At the r2SCAN meta-GGA level, AgRhSnS4 in Imma shows an atomic volume of 20.3 Å³/atom. According to r2SCAN meta-GGA, SnN$_2$ in Pa$\bar{3}$, No. 205 has an atomic volume of 11.0 Å³/atom. At the r2SCAN meta-GGA level, In$_3$Ga in Pm$\bar{3}$m, No. 221 shows an atomic volume of 24.1 Å³/atom. As measured, CdS (F-43m) has a volume of 24.81 Å³/atom (diffraction). According to r2SCAN meta-GGA, zinc blende CdS in F$\bar{4}$3m, No. 216 has an atomic volume of 25.4 Å³/atom. According to DFT (PBEsol), Cu4SSeTe2 in No. 156 (+3% biaxial strain in the (10-10) plane) has an atomic volume of 21.0 Å³/atom. According to DFT (PBEsol), HfMoGe in Pnma, No. 62 (+1.5% strain applied along the [010] axis) has an atomic volume of 16.8 Å³/atom. At the DFT-LDA level, ZrAuIn in F-43m shows an atomic volume of 21.4 Å³/atom. As measured, unstrained Cu3N (Pm-3m) has a volume of 13.87 Å³/atom (diffraction). According to PBEsol+U, cubic Cu$_3$N ((001) in-plane biaxial strain of +1.5%) has an atomic volume of 13.5 Å³/atom. According to PET-OMat-S (machine-learned potential), Ge3SiO8 in Cmmm has an atomic volume of 9.3 Å³/atom. According to r2SCAN meta-GGA, InAu$_2$ZnAl in P3m1, No. 156 has an atomic volume of 19.3 Å³/atom. At the DFT (PBEsol) level, LaPd4In2 in I4/mmm shows an atomic volume of 18.7 Å³/atom. At the BEEF-vdW level, CoNiB$_2$ in Amm2, No. 38 (at a pressure of 8 GPa) shows an atomic volume of 7.8 Å³/atom. At the HSE06 hybrid DFT level, Cd4Mg2TeSSe4 in C2/m (-0.75% biaxial strain in the (001) plane) shows an atomic volume of 22.4 Å³/atom. According to SevenNet-0+D3(BJ) (machine-learned potential), CdHOBr in P6$_3$mc, No. 186 ((0001) in-plane biaxial strain of +4.5%) has an atomic volume of 16.8 Å³/atom. According to PET-MAD-S 1.6 (machine-learned potential), Ga$_2$Al$_3$P$_2$Sb$_3$ in R3m, No. 160 has an atomic volume of 25.5 Å³/atom. According to DFT (PBEsol), TiSi$_3$C$_4$ in R3m, No. 160 has an atomic volume of 10.9 Å³/atom.